Computed values

crystal; symmetry; case; method; result; expt.
Dy1 Lu1 S3; Pnma, No. 62; -; r²SCAN; "G 49 GPa; Young's modulus (Y) 125 GPa"; -
BaAuSn; Pnma; (101) surface; r²SCAN; surface energy 0.40 J m⁻²; -
thorium oxysulfide; P4/nmm, No. 129; -; HSE06; "calculated direct gap Eg^dir 2.00 eV; calculated density 8.80 g/cc; signed distance to the hull of all other phases (positive above) -99 meV/atom"; optical gap = 2.22 eV (at an unstated temperature, by optical absorption, on a single crystal), density = 8.78 g/cm³ (tetragonal)
Ag2 O5 Si2; Ccc2, No. 37; -; DD-r²SCANH with spin-orbit coupling; calculated band-gap energy 4.49 eV; -
LiMgInF6; P321; -; r²SCAN+rVV10; volume per atom 11.4 A^3/atom; -
KCu2Se2; I4/mmm; no spin; PBE; "calculated density 4.87 g/cc; cohesive energy (E_coh) 3.17 eV atom⁻¹; density of states at the Fermi energy 0.57 per eV per atom"; -
ScInS3; I41/amd; -; r²SCAN; "G 24 GPa; Young's modulus (Y) 64 GPa"; -
Ba1 O5 Ra2 Ti1; I4/mcm, No. 140; -; r²SCAN; magnetic moment per atom 0.00 μ_B/atom; -